Computed values

## AlInN2 (space group P3m1, trigonal)
PBEsol results
V/N: 13 A^3/atom

## Ti2ZrHfS8 (space group C222, orthorhombic)
r2SCAN results
density: 3.900 g cm⁻³
nearest-neighbor distance averaged over all atoms: 2.440 angstrom
a: 7.006 angstrom
b-axis length: 10.79 angstrom
unit cell dimension c: 7.006 angstrom
average distance from the S site to its 3 nearest neighbors: 2.478 angstrom

## Sc2Ru3Co3C2 (space group P-4m2)
PBE results
density: 7.971 g cm⁻³
nearest-neighbor distance averaged over all atoms: 2.121 angstrom
a: 3.957 angstrom
unit cell dimension c: 7.903 angstrom
average distance from the Co site to its 2 nearest neighbors: 1.951 angstrom

## ZrTiTe4 (space group P2/m, monoclinic)
rev-vdW-DF2 results
electronic DOS in a window of about ±0.2 eV centered on the Fermi energy: 0.383 states/eV per atom

## Ru2CaSrO6 (space group Imm2, orthorhombic), +2% uniaxial strain along [100]
PBEsol results
longest O–neighbour distance in the first coordination sphere: 1.989 angstrom
mean ε_trans: -0.597 %

## AlBN2 (space group Pmm2, orthorhombic), at 6 GPa
rVV10 results
V/N: 10 A^3/atom

## Ca2PbH6 (space group P-3m1)
PBE results
GH: 23.66 GPa
Young's modulus (Voigt–Reuss–Hill average): 58.66 GPa
elastic constant C11: 69.15 GPa
elastic constant C12: 19.92 GPa
elastic constant C13: 22.69 GPa
elastic constant C33: 69.21 GPa

## ZrHfCr2N4 (space group Cmmm, orthorhombic)
HSEsol results
magnetic moment per atom: 0.8 Bohr magnetons per atom

## Mo3NaO9 (space group P6/mmm, hexagonal)
PBEsol results
electronic DOS in a window of about ±0.4 eV centered on the Fermi energy: 0.149 states/eV per atom

## hexagonal CuSe
PBEsol results
V/N: 19 A^3/atom
experiment: volume = 19.31 Å³/atom (diffraction)

## BaH2 (space group Fm-3m)
PBEsol results
min. optical phonon freq. at Γ (imag. as negative): 547.7 cm⁻¹

## Hf2SiN4 (space group I-42d)
PET-MAD-S 1.6 (machine-learned potential) results
formation energy: -1.6 eV atom⁻¹

## Sn6Ni3Li17 (space group P31m, trigonal)
PBE results
a: 7.753 angstrom
unit cell dimension c: 8.445 angstrom

## GaCr4Se8 (space group F-43m, cubic)
PBEsol results
remark: doubtful
electronic DOS in a window of about ±0.4 eV centered on the Fermi energy: 0.406 states/eV per atom
spin polarization near EF: -35.23 %

## ZrFeCsO4 (space group Imm2, orthorhombic)
PBE+U results
formation energy: -2.6 eV atom⁻¹

## ScLaO3 (space group C2/m, monoclinic)
PBE results
average distance from the Sc site to its 4 nearest neighbors: 2.072 angstrom

## Pt3Sn2Se10 (space group P-3m1, trigonal)
LDA results
remark: doubtful: it includes the strain energy of another functional's geometry
formation energy: -0.4 eV atom⁻¹

## Sn2Cu2Ni3Co (space group Pm, monoclinic)
PBEsol results
smallest first-neighbour distance of tin: 2.607 angstrom
longest Sn–neighbour distance in the first coordination sphere: 2.687 angstrom

## InF3 (space group Pm-3m, cubic), -1% biaxial strain in the (110) plane
PBE results
min. optical phonon freq. at Γ (imag. as negative): 88.71 cm⁻¹

## Al5Co (space group P2/m, monoclinic), +2% biaxial strain in the (001) plane, other dimensions held
PBE results
electronic DOS in a window of about ±0.2 eV centered on the Fermi energy: 0.404 states/eV per atom
E_strain: 7.496 meV/atom
mean in-plane normal stress in the tension-positive convention: 3.991 GPa

## CeCu2Ge2 (space group I4/mmm)
PBE results
a: 4.164 angstrom
unit cell dimension c: 10.21 angstrom
density: 7.734 g cm⁻³
nearest-neighbor distance averaged over all atoms: 2.604 angstrom
smallest first-neighbour distance of cerium: 3.200 angstrom
longest Ce–neighbour distance in the first coordination sphere: 3.295 angstrom
experiment: a = 4.143, c = 10.156 Å (1.5 K, neutron powder diffraction)

## Al2GaN3 (space group P-3m1, trigonal)
PBEsol results
theoretical Eg (direct): 3.958 eV
experiment: Al2GaN3 (alloy, P63mc): band gap = 4.87 eV (film, optical transmittance and reflectance)

## AuSbPCl (space group P3m1, trigonal)
PBEsol+D3(BJ) results
electronic DOS in a window of about ±0.2 eV centered on the Fermi energy: 0.365 states/eV per atom

## zinc-blende GaSb
PBE results
density: 5.297 g cm⁻³
nearest-neighbor distance averaged over all atoms: 2.691 angstrom
a: 6.215 angstrom
average distance from the Ga site to its 4 nearest neighbors: 2.691 angstrom
experiment: density = 5.619 g/cm³ (single crystal, 293 K), a = 6.095 Å (sphalerite, 298 K)